1. K₂Se₅ (space group C2/m), neutral vacant Se site (4-fold site), 28-site supercell: EV93 calculated widest gap in the density of states around E_F 0.878 eV, calculated ε(lowest unoccupied) − ε(highest occupied) 0.000 eV
2. Zr₃S₄Se₂ (space group P-3m1), neutral vacant Zr site (next to 6 S), 36-site supercell: DD-r2SCANH (remark: doubtful: the moment doesn't fit the electron count, so bands are partly filled on this k-mesh) calculated widest gap in the density of states around E_F 0.504 eV, calculated ε(lowest unoccupied) − ε(highest occupied) 0.000 eV, net μ_spin per cell 0.999 μB, largest single-site spin moment (m_max) 0.100 μB
3. EuHBr (space group P4/nmm), Na on the Eu site, doped with 25% sodium: r2SCAN+SOC calculated widest gap in the density of states around E_F 1.970 eV, calculated ε(lowest unoccupied) − ε(highest occupied) 0.000 eV
4. CrAgP₂S₆ (space group P2/c), Cd on the Ag site, 1 in every 4 substituted: DFT-HSE06 (remark: not the ground state) calculated widest gap in the density of states around E_F 1.787 eV, calculated ε(lowest unoccupied) − ε(highest occupied) 0.000 eV, net μ_spin per cell 11 μB, largest single-site spin moment (m_max) 2.862 μB [measured: undoped CrAgP2S6 (P2/c): optical gap = 1.32 eV (300 K, absorption onset from transmission and reflection)]
5. ordered Sn₀.₇₅Ge₀.₂₅O₂ (space group Cm): DD-r2SCANH calculated widest gap in the density of states around E_F 5.385 eV, calculated ε(lowest unoccupied) − ε(highest occupied) 5.385 eV
6. ordered Hf₀.₈Zr₀.₂SSe (space group P3m1), P on the Se site (site 4 of 5), 1 in every 15 substituted: HSE06+D3(BJ) calculated widest gap in the density of states around E_F 0.850 eV, calculated ε(lowest unoccupied) − ε(highest occupied) 0.000 eV
7. Zn₂HgCd₃Te₆ (space group Pm), Sb on the Te site (next to 1 Cd and 3 Zn), 1 in every 12 substituted: DFT-HSE06 calculated widest gap in the density of states around E_F 0.979 eV, calculated ε(lowest unoccupied) − ε(highest occupied) 0.000 eV
8. ordered In₀.₇₅Al₀.₂₅P₀.₅Sb₀.₅ (space group Fmm2), neutral Sb interstitial, 32-site supercell: MS1 calculated widest gap in the density of states around E_F 0.252 eV, calculated ε(lowest unoccupied) − ε(highest occupied) 0.000 eV
9. juangodoyite CuNa₂C₂O₆, Li on the Na site, 1 in every 8 substituted: DFT-HSE06 (remark: doubtful) calculated widest gap in the density of states around E_F 3.727 eV
10. Y₂GeMoO₈ (space group I-4), La on the Y site (site 2 of 2), doped with 25% lanthanum: DFT-HSE06 calculated widest gap in the density of states around E_F 3.867 eV, calculated ε(lowest unoccupied) − ε(highest occupied) 3.867 eV
11. c-Zr₃N₄ (space group I-43d): DFT-PBEsol calculated widest gap in the density of states around E_F 0.757 eV, calculated ε(lowest unoccupied) − ε(highest occupied) 0.757 eV [measured: band gap = 1.6 eV (cubic (c-Zr3N4))]
12. Ga3Al3N5P (space group Pm), neutral Ga vacancy (site 2 of 3), 24-atom cell: optB86b-vdW calculated widest gap in the density of states around E_F 0.307 eV, calculated ε(lowest unoccupied) − ε(highest occupied) 0.000 eV
13. Na₂GeHfSe₄ (space group P2/m), In on the Ge site, 1 in every 4 substituted: HSE12 calculated widest gap in the density of states around E_F 1.160 eV, calculated ε(lowest unoccupied) − ε(highest occupied) 0.000 eV
14. Bi₂Se₃O₁₀ (space group C2/c), Br on the Se site (4-fold site), 1 in every 6 substituted: DFT-PBEsol calculated widest gap in the density of states around E_F 3.184 eV, calculated ε(lowest unoccupied) − ε(highest occupied) 0.000 eV
15. GeSe₂ (space group I-42d), Mo on the Ge site, 1 in every 10 substituted: DSH calculated widest gap in the density of states around E_F 1.864 eV, calculated ε(lowest unoccupied) − ε(highest occupied) 1.864 eV [measured: undoped GeSe2 (amorphous): optical gap = 2.2 eV (optical absorption)]
16. RbSe (space group P31m), Cs substituting for Rb (site 1 of 2), 1 in 18: GW (G₀W₀@r2SCAN) calculated widest gap in the density of states around E_F 2.932 eV, calculated ε(lowest unoccupied) − ε(highest occupied) 2.932 eV